Simulation summary

Compound	Space group	System	lab value	Method	Remark	Result
HfS2	-	sheet	-	hybrid DFT (HSE06)	-	ionization potential (IP) 7.0 eV
orthorhombic lanthanum titanium trioxide	-	-	-	DFT-PBEsol	-	longest O bond length in the first coordination shell 2.004 Å
ZnRh	Pm-3m	-	-	DFT-PBEsol	-	V/N 13 Å3/atom
WMo3O12	Pm	+2.4% uniaxial strain along [100]	-	rev-vdW-DF2	-	V/N 13 Å3/atom
AlBN2	No. 187	at 1 GPa	-	PBE+D3(BJ)	without LO-TO splitting	highest Γ-point phonon frequency 1239 cm-1
SbNbSe4	No. 187	-	-	rVV10	-	lowest ω_opt(Γ) (< 0 if imaginary) 10.15 cm-1
HfZr2N3	P2/m	-	-	DFT-PBE	without LO-TO splitting	highest Γ-point phonon frequency 505 cm-1
AlGa2InAs4	No. 6	-	-	DFT-PBE	-	ΔEf -0.3 eV per atom
ordered InSe0.5S0.5	No. 160	-	-	PET-OMat-S+D3(BJ) (machine-learned potential)	-	c44 11.12 GPa; Hill-averaged Poisson ratio 0.268
CuAgTi2	No. 99	+1.12% shear strain between [001] and [100]	-	DFT-PBE	-	near-Fermi-level density of states (DOS, window half-width ≈ 0.2 eV) 0.611 states/eV per atom; average band velocity magnitude at EF 3.596 10⁵ m/s; ΔE vs. the undeformed cell 0.514 meV atom⁻¹; shear stress 0.921 GPa
ordered HgSe0.4Te0.6	No. 160	+3% biaxial strain in the (001) plane	-	hybrid DFT (HSE06)	-	theoretical E_gap 0.2 eV
NiSnC2O6	No. 148	-	-	DFT (r2SCAN)	-	maximum local spin moment 1.720 Bohr magnetons
HgAgAsS3	No. 9	-4.5% biaxial strain in the (001) plane	HgAgAsS3 (Cc): a = 6.643, c = 7.732 Å (X-ray diffraction, on the paper's own axes); unstrained HgAgAsS3 (laffittite, Cc): density 6.11 g/cm³	DFT (r2SCAN)	-	unit cell dimension a 6.397 Å; unit cell dimension b 10.83 Å; cell length c 8.136 Å; D_calc 6.047 g/cm^3; avg. NN distance rNN 2.318 Å; shortest S–X distance (X in the first shell) 2.240 Å
ordered ScTe0.5Se0.5	No. 156	-	-	PBE+D3(BJ)	-	lowest ω_opt(Γ) (< 0 if imaginary) 27.81 cm-1
rock-salt holmium arsenide	-	-	-	DFT (LDA)	not the ground state	near-Fermi-level density of states (DOS, window half-width ≈ 0.2 eV) 7.104 states/eV per atom; average band velocity magnitude at EF 0.342 10⁵ m/s; spin polarisation in the vicinity of the Fermi level -98.24 %; maximum local spin moment 3.849 Bohr magnetons
MoWC	No. 119	+1.6% uniaxial strain along [110]	-	SevenNet-l3i5 (machine-learned potential)	-	V/N 13 Å3/atom
CaMg2N2	P-3m1	-	-	RPBE	-	V/N 14 Å3/atom
NaYO2	I41/amd	-	-	RPBE	-	lowest ω_opt(Γ) (< 0 if imaginary) -80.03 cm-1
Ba3HfTi2O9	Pmm2	-1.6% uniaxial strain along [010]	-	DFT-PBE	-	ΔE vs. the undeformed cell 2.689 meV atom⁻¹; uniaxial stress σ (positive in tension) -3.787 GPa
TaTiO4	No. 119	+1% uniaxial strain along [100]	-	DFT-PBE	-	V/N 13 Å3/atom
BaS2 (barium disulfide)	No. 139	-	BaS2 (C2/c): band gap 2.72 eV (nanostructure, diffuse reflectance)	DFT-PBEsol	-	theoretical E_gap 1.1 eV
Cd3Mg3P4	P-42m	-	-	DFT-PBE	-	V/N 23 Å3/atom
SrNa2SiS4	No. 113	-	SrNa2SiS4 (trigonal, R3c): density 2.638 g/cm³ (calculated from X-ray cell)	DFT (r2SCAN)	-	D_calc 2.181 g/cm^3; avg. NN distance rNN 2.387 Å; unit cell dimension a 6.855 Å; cell length c 9.393 Å
MoHfN2	No. 164	-	-	RPBE	-	bulk elastic modulus 268 GPa
La2NAs	No. 156	-	-	BLYP	-	theoretical Eg (direct) 1.449 eV
SiO2	P6222	-	SiO2 (quartz, P3121): band gap 9.0 eV (approximate)	MS2	-	theoretical E_gap 5.9 eV
W2VGe2Si4	C2/m	-	-	DFT (r2SCAN)	-	ΔEf -0.2 eV per atom
Al3As2Sb	P3m1	on the lattice of Ga3As2Sb	-	DFT-PBEsol	-	theoretical Eg (direct) 0.726 eV
Sc2GeTiO7	No. 8	-	-	HSEsol	-	theoretical Eg (direct) 5.981 eV
W2TeO9	No. 65	-1.2% uniaxial strain along [100]	-	DFT-PBE	-	unit cell dimension a 7.344 Å; unit cell dimension b 12.81 Å; cell length c 3.827 Å; D_calc 5.896 g/cm^3; avg. NN distance rNN 1.908 Å; shortest Te–X distance (X in the first shell) 1.914 Å
Cd2Si2P3I3	No. 8	-	-	MACE-MPA-0 (machine-learned potential)	doubtful: it includes the strain energy of another functional's geometry	ΔEf -0.1 eV per atom
TiSc3O6	No. 189	on the lattice of Y3TiO6	-	DFT (r2SCAN)	-	net magnetization 0.1 μ_B/atom